We ran r2SCAN meta-GGA on Pr$_3$SbO$_7$ (Cmcm, No. 63) and found that its bulk modulus is 137 GPa.

When Mg$_3$WO$_6$ (P2$_1$/c, No. 14) is calculated with r2SCAN+rVV10, the bulk modulus is 160 GPa.

When C40 NbSi$_2$ (P6$_2$22, No. 180) is calculated with r2SCAN meta-GGA, the bulk modulus is 184 GPa. When NbSi2 (P6222) is measured, the bulk modulus is 191.5 GPa (single crystal, resonant ultrasound spectroscopy).

We ran r2SCAN meta-GGA on Li6MgNi7O16 (P-1) and found that its bulk modulus is 116 GPa.

When Ni$_2$VO$_2$(BO$_3$) (P2$_1$2$_1$2, No. 18) is calculated with r2SCAN+U, the bulk modulus is 187 GPa.

When Cs$_2$BaCl$_4$ (I$\bar{4}$2d, No. 122) is calculated with r2SCAN+rVV10, the bulk modulus is 25 GPa.

When Na$_6$MgZr$_3$Si$_2$O$_8$(PO$_4$)$_4$ (P1, No. 1) is calculated with r2SCAN+rVV10, the bulk modulus is 81 GPa.

We ran r2SCAN+rVV10 on Nd$_2$N (R$\bar{3}$m, No. 166) and found that its bulk modulus is 63 GPa.